Computed values

| crystal | space group | system | observed | method | remark | calculated smallest direct gap [eV] |
|---|---|---|---|---|---|---|
| CsInCl₃ | No. 148 | - | CsInCl3 (charge-ordered distorted double perovskite, I4/m): optical gap 2.9 eV (300 K, optical absorbance in diamond anvil cell) | HSE06 | - | 2.726 |
| SnS | No. 11 | -1% biaxial strain in the (001) plane | unstrained SnS (alpha-SnS, orthorhombic Pnma): smallest direct gap 1.3 eV (single crystal, 300 K, spectroscopic ellipsometry) | PBEsol | doubtful: the gap is so narrow that the bands may be crossed or inverted | 0.785 |
| C₂₀H₁₇N₃O₃ | No. 1 | at 2 GPa | - | DD-RSH-CAM | - | 5.583 |
| HfZrPdS₆ | No. 1 | -2% biaxial strain in the (010) plane | - | r2SCAN+D3(BJ) | - | 0.852 |